DFT results

crystal  space group  theory  result  expt.
Ca4N2S  Pnma  HSE06 hybrid DFT  calculated least direct gap 3.01 eV  -
YBi(BO3)2  R-3  HSE06 hybrid DFT  calculated least direct gap 5.27 eV  -
C18H5BO2NSClF10  P-1  HSE06+D3  calculated least direct gap 4.54 eV; density 1.85 g/cm³; energy above competing phases 429 meV/atom  -
NaCuHfSe3  Pnma  HSE06 hybrid DFT  calculated least direct gap 1.06 eV; calculated band gap with spin-orbit coupling 1.01 eV  NaCuHfSe3 (P21/m): band gap 1.3 eV (powder, diffuse reflectance)
Sr2ZnTeO6  C2/m  HSE06 hybrid DFT  calculated least direct gap 3.46 eV; calculated band gap with spin-orbit coupling 3.47 eV  band gap 4.14 eV (powder, 298 K, diffuse reflectance)
Sc2GeTe4  C2/m  HSE06 hybrid DFT  calculated least direct gap 1.58 eV; calculated band gap with spin-orbit coupling 1.23 eV  -
BaSr2AlO4F  I4/mcm  HSE06 hybrid DFT  calculated least direct gap 6.21 eV  -
RbSr2Nb3O10  P4/mmm  HSE06 hybrid DFT  calculated least direct gap 3.44 eV; density 4.94 g/cm³; energy above competing phases -2 meV/atom  -